Calculated properties

| crystal | symmetry | case | method | atomic volume [Å³ per atom] | expt. |
|---|---|---|---|---|---|
| HfTi | P$\bar{6}$m2 | 3 + 3 superlattice | SCAN | 19.4 | - |
| 4H-zinc monosulfide | - | - | Stillinger-Weber (force field) | 19.7 | volume 19.81 Å³/atom (4-layer polytype, diffraction) |
| lanthanum digermanide (LaGe$_{2}$) | P6/mmm | - | DFT (LDA) | 22.7 | - |
| hafnium(IV) silicate (HfSiO$_{4}$) | P2$_{1}$/c | - | SevenNet-l3i5+D3(BJ) (machine-learned potential) | 10.0 | HfSiO4 (I41/amd): volume 10.73 Å³/atom (diffraction) |
| Ga2PSb | R3m | - | DFT (LDA) | 23.6 | - |
| AlB2P2As | I-4m2 | - | SevenNet-0 (machine-learned potential) | 15.1 | - |
| Li$_{4}$TiS$_{4}$ | I$\bar{4}$2m | - | DFT-PBE | 20.9 | - |
| Sr$_{2}$TiSnO$_{6}$ | Fm$\bar{3}$m | 1 + 1 superlattice | rigid-ion Morse (force field) | 12.7 | - |
| wurtzite GaN | P63mc | - | PET-MAD-S 1.6 (machine-learned potential) | 11.4 | volume 11.52 Å³/atom (diffraction) |
| Cd$_{4}$AsPCl$_{2}$ | Pm | 2 + 2 superlattice | DFT-PBEsol | 28.0 | - |
| HfBiZn | Pmmn | 2 + 2 superlattice | DFT-PBEsol | 23.0 | - |
| MgCdO$_{2}$ | P4/mmm | - | DFT-PBEsol | 11.6 | - |